Simulation summary

DFT (r2SCAN) run on Ca3ZnAl6O13 (R3m) finished: modulus of rigidity (G) = 36 GPa, tensile modulus = 97 GPa
DFT (r2SCAN) run on (131) CaSc₃O₅ surface (Cmcm, no. 63) finished: surface energy = 1.2 J/m^2
DFT (r2SCAN) run on Au₅Si₃ (C2/m, no. 12) finished: E_form = 0.1 eV atom⁻¹
DFT (r2SCAN) run on CuCo₃O₇ (P-1, no. 2) finished: average volume per atom = 9 Å3/atom
DFT (r2SCAN) run on ErTaRu₂ (Fm-3m, no. 225) (remark: 4f moments left out) finished: net magnetic moment μ = 0.0 μB per atom
Boltzmann equation in r2SCAN run on Na3YSi6O15 (C2/m) finished: proportion of κ_L due to wave-like phonon tunnelling at 300 K (Boltzmann equation, r2SCAN) = 23.00 %, mean fractional phonon linewidth at T = 300 K from r²SCAN Boltzmann transport calculations = 2.70 %
DFT (r2SCAN) run on W₃Tc (Fm-3m, no. 225) (remark: with spin-orbit coupling) finished: energy relative to the most stable decomposition products = 62 meV atom⁻¹
Boltzmann equation in r2SCAN run on ZnTcO₃ (R3c, no. 161), temperature: 300 (remark: without scattering by spins) finished: r²SCAN-calculated mean κ_ph at 300 K = 4.48 W/m-K, lattice contribution to the thermal conductivity along the least conducting axis at 300 K, calculated by solving the BTE with the r²SCAN functional = 4.22 W/m-K, max-to-min anisotropy ratio of the phonon thermal conductivity at 300 K from r²SCAN BTE calculations = 1.19
DFT (r2SCAN) run on Ti₂NbSe (P4/nmm, no. 129) finished: density = 5.94 g/cc, energy relative to the most stable decomposition products = 59 meV atom⁻¹, E_coh = 5.22 eV atom⁻¹, total density of states (TDOS) at E_F = 0.91 per eV per atom
HSE06, on the structure from r2SCAN+U run on CrO(OH) (Pmn2₁, no. 31) finished: optical dielectric constant = 4.49
DFT (r2SCAN) run on Fe₃Ni₃B₂ (P2₁, no. 4) finished: E_form = -0.2 eV atom⁻¹
Boltzmann equation in the hybrid HSE06 run on YScNi2Sb2 (P-4m2), temperature: 300 finished: directionally averaged HSE06 κ_L at 300 K = 8.7 W/m-K, smallest principal value of the HSE06 BTE lattice thermal conductivity tensor at 300 K = 7.71 W/m-K, HSE06 Boltzmann-transport lattice thermal conductivity anisotropy (highest/lowest direction) at 300 K = 1.20, average phonon linewidth as a percentage of frequency at 300 K from a BTE calculation at the HSE06 level = 0.57 %, off-diagonal fraction κ_OD/κ_L at 300 K from phonon Boltzmann transport at the HSE06 level = 0.99 %
DFT (r2SCAN) run on δ-WC finished: average volume per atom = 10 Å3/atom [experiment: volume 10.38 Å³/atom (300 K, diffraction)]
DFT (r2SCAN) run on LiCa2AlC2 (Ibam) finished: net magnetic moment μ = 0.0 μB per atom
DFT (r2SCAN) run on NaLiN₂ (Pnma, no. 62) finished: density = 2.16 g/cc, energy relative to the most stable decomposition products = 22 meV atom⁻¹, E_coh = 3.29 eV atom⁻¹
an independent-particle absorption spectrum (r2SCAN+rVV10, shifted to HSE06's gap) run on InGaSe2 (R3m) finished: theoretical absorption onset offset E_onset − E_g = 0.16 eV, Δn at 589 nm = 0.054, refractive index n (λ = 589 nm) = 2.99
DFT (r2SCAN) run on YbTa₂O₆ (Pnma, no. 62) finished: average volume per atom = 12 Å3/atom
Boltzmann equation in the hybrid HSE06 run on CaHf₃Pt₃CuSn₃Sb (R3m, no. 160), temperature: 300 finished: average κ_L at 300 K (HSE06, BTE) = 6.30 W/m-K, κ_L along the lowest-κ_L direction (HSE06, 300 K) = 2.75 W/m-K, ratio of the largest to the smallest principal lattice thermal conductivity at 300 K calculated with the HSE06 hybrid functional = 2.9, mean phonon Γ/ω (HSE06, 300 K) = 0.5 %, off-diagonal fraction κ_OD/κ_L at 300 K from phonon Boltzmann transport at the HSE06 level = 1.22 %
DFT (r2SCAN) run on LiLuF₄ (Pnma, no. 62) finished: net magnetic moment μ = 0.0 μB per atom
r2SCAN+U run on Ti₃O₄ (Cmc2₁, no. 36) finished: E_form = -3.0 eV atom⁻¹
MPB, on r2SCAN with the gap of HSE06 run on Ba₄Pb₄Ti₃Nb₄O₂₄ (Cm, no. 8) finished: minimum pitch between two waveguides at 450 nm = 566 nm
a learned potential, Reuss's bound at 300 K, on a structure that the potential relaxed and DFT didn't run on NiS2 (Fd-3m) finished: Reuss-averaged bulk modulus B_R at 300 K (ML potential) = 60.3 GPa [experiment: NiS2 (vaesite, Pa-3): bulk modulus 109 GPa (linear P-V fit to 4 GPa, static compression)]
hybrid DFT (HSE06) run on Ag₂Ga₂TeS₃ (C2, no. 5) finished: E_form = -0.6 eV atom⁻¹
DFT (r2SCAN) run on MgHf2H6 (R-3m) finished: net magnetic moment μ = 0.0 μB per atom
DFT (r2SCAN) run on rock-salt SnAs (Fm-3m) finished: modulus of rigidity (G) = 43 GPa, tensile modulus = 108 GPa
DFT (r2SCAN) run on Au₅ZnSi (P4/mmm, no. 123) finished: bulk modulus B = 140 GPa
hybrid DFT (HSE06) run on K3As4OBr2Cl4F7 (P1) finished: theoretical smallest direct band-gap energy E_g,dir = 4.57 eV, theoretical band gap including spin-orbit coupling = 4.52 eV, density = 2.63 g/cc, energy relative to the most stable decomposition products = 25 meV atom⁻¹
GW (G0W0 from r2SCAN) run on Si₂B₃O₆N (R32, no. 155) finished: theoretical band gap E_g = 8.0 eV
r2SCAN+DMFT at 600 K with no U on the anions and a fixed double counting run on Sc2TiN3 (P-3m1), double counting: fixed, bands: r2scan, kelvin: 600, wavelength: 633 finished: PM-phase bandgap E_g in the DMFT calculation of optical spectra = 0.0 eV, R(633 nm) from DMFT = 21 %, DMFT absorption coefficient at 633 nm = 21.1 per μm, conductivity spectral weight from 0 to 0.5 eV in DMFT, normalised to its band-theory value = 91 %, α_sol (flat metal surface, DMFT) = 58 %, visible light transmittance of a 10 nm metal film (DMFT) = 66 %
Meep, on PBEsol run on ReB₃ (P-6m2, no. 187), gap: HSE06, wavelength: 193, period: 100, width: 30, height: 150 finished: wire-grid extinction ratio (ER) at λ = 193 nm = 31.4 dB, transmission of the wire grid at 193 nm = 26 %
r2SCAN+rVV10 run on Sb₆Te₁₃ (P-3m1, no. 164) finished: density = 6.28 g/cc, energy relative to the most stable decomposition products = 36 meV atom⁻¹, E_coh = 2.64 eV atom⁻¹, total density of states (TDOS) at E_F = 0.21 per eV per atom
r2SCAN+rVV10 run on Cu₂Au₂TiS₄ (P4₂/mcm, no. 132) finished: net magnetic moment μ = 0.0 μB per atom